First-principles data

We ran PBEsol on ordered AlAs₀.₈₇₅Sb₀.₁₂₅ [Pm] and found that its longitudinal speed of sound in a polycrystal is 5.578 km/s, its transverse speed of sound in a polycrystal is 3.101 km/s and its elastic Debye temperature is 358.2 K.

We ran MACE-MPA-0 (machine-learned potential) on CdCu₃S₂Se₂ [P3m1] (under 8 GPa pressure) and found that its shear modulus (Hill average) is 8.01 GPa, its Young's modulus (Hill average) is 23.38 GPa, its elastic constant C11 is 104.2 GPa, its elastic constant C12 is 95.49 GPa, its elastic constant C13 is 86.57 GPa and its elastic constant C33 is 135.8 GPa.

We ran PBEsol on sodium nickel dioxide [P2₁/c] (+1% (001) biaxial strain) and found that its volume is 9.9 Å³ per atom. When unstrained NaNiO2 (C2/m) is measured, the volume is 9.98 Å³/atom (diffraction).

We ran rSCAN on ordered Hf₀.₅Zr₀.₅Se₂ [P-3m1] (+2.25% (0001) biaxial strain) and found that its calculated smallest direct gap is 1.079 eV.

We ran WC on B2 PtTi and found that its density of states within about 0.2 eV of the Fermi level is 1.380 states/eV per atom and its mean Fermi velocity is 4.007 10⁵ m/s.

When CoNiSe₂ [P-3m1] (under 2.5 GPa pressure) is calculated with PBEsol, the lattice constant a is 3.592 Å, the lattice constant c is 5.053 Å, the density is 8.104 g/cm³, the mean distance to the nearest neighbour is 2.413 Å and the mean distance from the Co site to its 8 nearest neighbours is 2.430 Å.

When spinel cobaltosic oxide is calculated with LDA+U, the largest spin moment on one atom is 2.721 μB. In the lab, it shows an ordered moment of 3.26 μB (spinel, powder, for Co, 4.2 K, neutron diffraction).

We ran r2SCAN+rVV10 on HfSn₃O₈ [I-42m] and found that its hole mass (harmonic mean over directions) is 1.576 m_e.

When sinoite (disilicon dinitride oxide) is calculated with LDA, the volume is 11.5 Å³ per atom. In the lab, it shows a volume of 11.70 Å³/atom (diffraction).

When VNbO₄ [P2₁] is calculated with PBEsol, the shortest distance from Nb to its first shell of neighbours is 1.983 Å and the longest distance from Nb to its first shell of neighbours is 1.996 Å.

When Hf₂NbVGa₁₂ [P4mm] is calculated with PBE, the net moment is 0.07 μB per atom.

When B2 CoFe (uniaxial strain ε = -3% along [110]) is calculated with WC, the net moment is 2.24 μB per atom. When unstrained Fe0.5Co0.5 (Pm-3m) is measured, the saturation moment per atom is 2.42 μB (magnetization).

We ran WC on Sn₂GePb [Pmm2] ([010]–[001] shear strain: +3.6%) and found that its calculated band gap is 0.00 eV.

When Cs₂AgInI₆ [P4/mmm] is calculated with PET-OMAD-S (machine-learned potential), the lowest optical phonon at the zone centre (negative if imaginary) is -28.47 cm⁻¹.

We ran MACE-MPA-0 (machine-learned potential) on Nb₂W₂C₃N [Fmm2] and found that its volume is 10.8 Å³ per atom.

When ordered InSe₀.₅S₀.₅ [P-6m2] (-0.75% (0001) biaxial strain) is calculated with PBE0@PBE, the calculated smallest direct gap is 1.997 eV.

When InH₂F [P4/mmm] is calculated with PET-MAD-S 1.6 (machine-learned potential), the lowest optical phonon at the zone centre (negative if imaginary) is 79.92 cm⁻¹.

We ran revTPSS on ZrNbRu₂Si₂ [Pm] (under 6 GPa pressure) and found that its density of states within about 0.4 eV of the Fermi level is 0.600 states/eV per atom.

When ordered IrSi₀.₂₅Ge₀.₇₅ [R3] is calculated with PBEsol (remark: doubtful), the density of states within about 0.2 eV of the Fermi level is 0.121 states/eV per atom.

When ordered Ge₀.₅Si₀.₅O₂ [P2] is calculated with r2SCAN, the static permittivity is 5.2.

When jacutingaite (Pt₂HgSe₃) is calculated with optB86b-vdW (remark: doubtful: it includes the strain energy of another functional's geometry), the energy of formation is -0.34 eV per atom.

We ran PBE+D3(BJ) on ordered WSe₁.₅Te₀.₅ [Imm2] (-1.5% (010) biaxial strain) (remark: doubtful) and found that its mean electron mass is 0.40 electron masses.

We ran PBEsol on Ti₂TaNbCo₈ [R3m] and found that its volume is 11.9 Å³ per atom.

We ran PBEsol on ZrTaNb₂N₄ [Pmm2] (-1.2% (001) biaxial strain) and found that its longest distance from Ta to its first shell of neighbours is 2.191 Å and its strain normal to the (001) plane is 0.797 %.

We ran PBEsol on HfCoSiGe [Pm] and found that its volume is 15.0 Å³ per atom.

We ran SevenNet-l3i5 (machine-learned potential) on NiAg [R-3m] (+2% biaxial strain in the (11-20) plane) and found that its volume is 15.0 Å³ per atom.

We ran PBEsol on gallium bismide [P4/mmm] and found that its calculated band gap is 0.00 eV.

We ran PET-MAD-S 1.6 (machine-learned potential) on In₃Al₂BN₆ [P31m] (uniaxial strain ε = +1% along [0001]) and found that its energy relative to the unstrained cell is 1.286 meV/atom and its uniaxial stress, positive in tension is 3.429 GPa.

When Hf3V2N5 [R-3m] is calculated with PBEsol, the volume is 10.2 Å³ per atom.

We ran PBE on stannic selenide [P4₂/mnm] and found that its lowest optical phonon at the zone centre (negative if imaginary) is -72.52 cm⁻¹.

We ran PBE+U on Sr₂CoGaO₅ [Fmmm] and found that its volume is 13.8 Å³ per atom.

When Ti2HfCN2 [P-3m1] is calculated with BLYP, the density of states within about 0.2 eV of the Fermi level is 0.343 states/eV per atom.